Calculated properties

compound, space group, case, functional, remark, result, measured
rhombohedral MgZnO2, R3m, uniaxial [11-20] strain of -1.2%, DFT-PBE, -, "computed direct gap E_g,dir 1.601 eV", "MgZnO2 (alloy, P63mc): band gap 4.5 eV (film)"
trigonal InGa2As2Sb, P3m1, "+4.5% (0001) biaxial strain, out-of-plane dimension fixed", DFT-PBEsol, doubtful, density of states N(E) averaged over approximately E_F ± 0.2 eV 0.045 states/eV per atom, -
hexagonal InSc3N4, P-6m2, -, SevenNet-l3i5 (machine-learned potential), -, volume per atom 14.0 A^3/atom, -
trigonal Na2PO8Br, P3, in the Na2PO8Cl lattice, DFT (LDA), -, computed E_gap 0.00 eV, -
rock-salt TiN, Fm-3m, at 9 GPa, DFT (LDA), -, DOS at E_F 0.381 states/eV per atom; average Fermi velocity 7.719 10⁵ m/s, -
Ta3NbC4, Cmmm, -, DFT-PBEsol, -, lattice parameter a 6.284 Å; lattice parameter b 8.876 Å; lattice parameter c 3.146 Å; mass per unit volume 12.94 g/cm³; mean nearest-neighbor separation 2.216 Å; distance from niobium to the closest atom in its first coordination shell 2.226 Å, -
hexagonal MoBC, P-6m2, -, DFT-r2SCAN, doubtful: it relaxed to a cell whose proportions differ from the given one's by over 8%, density of states N(E) averaged over approximately E_F ± 0.2 eV 0.563 states/eV per atom; average Fermi velocity 4.953 10⁵ m/s, -
orthorhombic TiZrO4, Cmmm, in the HfZrO4 lattice, PW91, without LO-TO splitting, maximum zone-center phonon frequency (no LO-TO splitting) 680 cm⁻¹, "unstrained TiZrO4 (zirconium titanate, Zr/Ti disordered, Pbcn): highest zone-centre phonon 790 cm⁻¹ (powder, Raman spectroscopy)"
tetragonal NiPt3Si4, I4mm, -, MACE-MPA-0 (machine-learned potential), -, stiffness matrix element C44 63.56 GPa; Poisson's ratio from the Hill-averaged bulk and shear moduli 0.344; polycrystalline longitudinal elastic wave velocity v_l 5.014 km/s; aggregate shear-wave velocity V_S 2.443 km/s; elastic-constant Debye temperature T_D 340.6 K, -
rhombohedral Sb, R-3m, "+2% biaxial strain in the (0001) plane, other dimensions held", DFT-PBE, doubtful, density of states N(E) averaged over approximately E_F ± 0.2 eV 0.059 states/eV per atom, -
orthorhombic Ti2NbWCo8, Pmm2, +2% equibiaxial strain in (010), DFT-r2SCAN, -, density of states N(E) averaged over approximately E_F ± 0.4 eV 1.072 states/eV per atom; spin polarization around the Fermi energy -13.04 %; maximum local spin moment 1.521 μ_B, -
CsCl-type LaAg, -, -, MS2, -, density of states N(E) averaged over approximately E_F ± 0.2 eV 1.027 states/eV per atom; average Fermi velocity 4.663 10⁵ m/s, -
monoclinic InAl3N4, Cm, -, SCAN, -, volume per atom 11.6 A^3/atom, -
BaCaMn2O6, Fm-3m, -, DFT-PBEsol, not the ground state, net magnetic moment μ 0.60 Bohr magnetons per atom, -
C-type lutetium disilicate, -, -, DFT-r2SCAN, -, volume per atom 12.5 A^3/atom, "volume 12.51 Å³/atom (293 K, diffraction)"
hexagonal AlNbC2, P63mc, -, DFT-PBE, -, computed E_gap 0.28 eV, -
Nb2AlC MAX phase, P63/mmc, -2% biaxial strain in the (11-20) plane, DFT-PBEsol, -, volume per atom 13.9 A^3/atom, -
TaCoCr, P3m1, -, SCAN, -, density of states N(E) averaged over approximately E_F ± 0.2 eV 0.771 states/eV per atom; average Fermi velocity 2.648 10⁵ m/s; spin polarization around the Fermi energy -11.16 %; maximum local spin moment 2.447 μ_B, -
hexagonal PdCo5, P-6m2, -, DFT-PBE, -, net magnetic moment μ 1.45 Bohr magnetons per atom, -
cubic titanium, Im-3m, -, DFT-PBE, -, lattice parameter a 3.250 Å; mass per unit volume 4.632 g/cm³; mean nearest-neighbor separation 2.814 Å, "a = 3.32 Å (β, bcc, above 880 C), density 4.32 g/cm³ (β, high-temperature phase, measurement temperature unclear)"
tetragonal AuLi2AsS4, P-42m, -, DFT (LDA), -, formation energy per atom -0.57 eV atom⁻¹, -
cubic calcium monoselenide, Fm-3m, in the CaS lattice, GW (G0W0@PBE), -, computed E_gap 3.41 eV, unstrained CaSe (Fm-3m): band gap 3.85 eV
tetragonal erbium orthoniobate, I-4m2, -, DFT-PBEsol, -, mass per unit volume 6.236 g/cm³; mean nearest-neighbor separation 2.005 Å; lattice parameter a 3.993 Å; lattice parameter c 10.83 Å; mean distance between the niobium site and the 6 closest atoms 1.996 Å, -
orthorhombic RuCu3Al8, C222, +1% equibiaxial strain in (010), DFT (LDA), -, lattice parameter a 4.924 Å; lattice parameter b 8.305 Å; lattice parameter c 8.564 Å; mass per unit volume 4.813 g/cm³; mean nearest-neighbor separation 2.509 Å; distance from ruthenium to the closest atom in its first coordination shell 2.462 Å, -